Simulation summary

Ag$_2$SeS (R$\bar{3}$m) by PBE -> atomic volume 19.6 Å³ per atom
WMoSSe3 (P3m1), +1.5% shear strain between [1-100] and [11-20] by GFN1-xTB (tight binding) (remark: doubtful) -> electron effective mass 0.87 mₑ
Ga6N5P (Cm) by PET-MAD-S 1.6 (machine-learned potential) -> atomic volume 12.6 Å³ per atom
ZrTiSn$_2$S$_8$ (C2/m) by PET-OMAD-S (machine-learned potential) -> bulk modulus B 39 GPa
Zn2PH (P-6m2), at 4 GPa by r²SCAN -> ΔV/V$_0$ -4.806 %
Cu$_2$InAlO$_4$ (P$\bar{3}$m1) by r²SCAN (remark: without LO-TO splitting) -> ω$_{max}$(Γ) 762 cm-1
hieratite (K$_2$SiF$_6$), +1% biaxial strain in the (001) plane by B3LYP -> computed band gap E$_g$ 9.50 eV [experiment: unstrained K2SiF6 (Fm-3m): optical gap = 9.6 eV (powder, 7.3 K, exciton peak in synchrotron VUV luminescence excitation spectrum)]
Ba$_2$TiTaO$_6$ (P4/mmm), -2% biaxial strain in the (110) plane by PBEsol -> atomic volume 12.9 Å³ per atom
Hf$_2$CrN$_3$ (P$\bar{3}$m1), +4.5% biaxial strain in the (0001) plane by PBE -> atomic volume 11.2 Å³ per atom
MnS (R$\bar{3}$m), +0.8% uniaxial strain along [0001] by PBE -> net magnetic moment μ 0.00 μ_B/atom
MgHgSe$_2$ (R3m) by LDA -> ΔE$_f$ -0.72 eV per atom
Ca$_3$ZrSn$_2$O$_9$ (Cmmm), on the lattice of Pb3ZrSn2O9 by r²SCAN -> average nearest-neighbour interatomic distance 2.158 Å, ⟨d$_{NN}$⟩ (Ca site, 12-fold coordination) 2.910 Å